Compound	Space group	System	Theory	Remark	Calculated smallest direct gap [eV]	expt.
cubic PbTiO$_3$	-	-	GW (G₀W₀@PBE)	-	3.066	-
ordered Ga$_{0.5}$Al$_{0.5}$P$_{0.75}$As$_{0.25}$	#8	[001] axis strained by +1.5%, remaining dimensions unchanged	HSE06@PBE	-	1.825	-
tetragonal BaTiO$_3$	-	biaxial ε$_∥$ = +2%, (001) plane	HSE06	-	3.580	unstrained BaTiO3 (P4mm): smallest direct gap = 3.05 eV (298 K, optical absorption)
Lu$_2$Ge$_2$O$_5$	#164	-	PBE	-	0.859	-
ordered Hg$_{0.5}$Zn$_{0.5}$S$_{0.5}$Te$_{0.5}$	#156	biaxial ε$_∥$ = +0.75%, (0001) plane	r²SCAN+D3(BJ)	doubtful: the gap is so narrow that the bands may be crossed or inverted	0.097	-
Rb$_4$HCl$_3$	#123	biaxial ε$_∥$ = -1%, (100) plane	PBEsol	-	3.456	-
Ga$_3$P$_2$As	#44	-	r²SCANh+D4	-	2.425	-
orthorhombic CaCl2	Pnnm	-	HSE06@PBE	-	7.240	band gap = 10.5 eV (single crystal, XPS and quantum yield)
CdP$_2$O$_6$	#15	-	PBE0@PBE	-	6.538	-
ScInO$_3$	#194	-	B3LYP	-	4.058	-
MgO	-	ε_[111] = -3%, uniaxial	B3LYP	-	6.693	unstrained MgO (Fm-3m): band gap = 7.7 eV (direct, optical)
AlN	-	-2.4% biaxial strain parallel to (10$\bar{1}$0), zero out-of-plane strain	PBEsol	-	4.437	unstrained AlN (wurtzite, P63mc): band gap = 6.0 eV (300 K)
Cd$_4$GeS$_6$	#9	fixed Cd$_4$SiS$_6$ cell	HSE06	-	2.525	unstrained Cd4GeS6 (Cc): band gap = 2.52 eV
HfSi$_2$O$_6$	#21	-	BLYP	-	5.239	-
Sc$_2$AlN$_3$	#44	-	PW91	-	2.531	-
ordered In$_{0.25}$Ga$_{0.25}$Al$_{0.5}$N	#8	-	SCAN	-	1.970	-
TaVO$_5$	#6	under 6 GPa	PBEsol	-	1.329	-
CuAu-ordered GaAs$_{0.5}$P$_{0.5}$	-	biaxial ε$_∥$ = -3%, (001) plane	r²SCAN+D3(BJ)	-	1.776	GaAs0.5P0.5 (alloy, F-43m): smallest direct gap = 2.04 eV (polycrystal, 1e+17 carriers per cm³, 300 K, electroreflectance)
TiO2	P3221	-	PBE	-	3.441	TiO2 (anatase, I41/amd): smallest direct gap = 3.5 eV
NaSr$_2$O$_6$Br	#225	fixed NaSr$_2$O$_6$I cell	HSE06@PBE	-	2.610	-
Li2TaNbO6	Amm2	at 5 GPa	rSCAN	-	3.886	-
ScSr$_2$TaO$_6$	#25	[100] axis strained by +1.5%, remaining dimensions unchanged	PBE	-	1.621	-
2H-CuAlO$_2$	-	-	PBE+D3	-	2.597	-
ordered KCl$_{0.5}$Br$_{0.5}$	#12	-	optB88-vdW	-	4.625	-
orthorhombic ZnGeN$_2$	-	biaxial ε$_∥$ = +1.5%, (001) plane	PBEsol	-	1.762	unstrained ZnGeN2 (Pna21): band gap = 3.2 eV
anatase HfO2	I41/amd	+2.4% shear strain between [110] and [001]	HSE06@PBE	-	6.576	unstrained HfO2 (phase not stated): smallest direct gap = 5.9 eV
InGa3O6	Cm	-	GW (G₀W₀@PBE)	-	3.623	In0.5Ga1.5O3 (alloy, monoclinic beta-Ga2O3 type (dominant), C2/m): band gap = 4.55 eV (film)
ordered Si$_{0.75}$Ge$_{0.25}$	#115	-	HSE03	-	1.117	-
Ba2AlTaO6	P4/mmm	-	revTPSS	-	1.351	-
Al$_3$P$_2$As	#156	ε_[0001] = +0.5%, uniaxial	HSE06@PBE	-	2.575	-
K$_4$ZnBiAs	#160	biaxial ε$_∥$ = -0.5%, (10$\bar{1}$0) plane	optB88-vdW	-	0.484	-
CdSnO2	P4mm	at 2 GPa	r²SCAN+D3(BJ)	-	1.293	-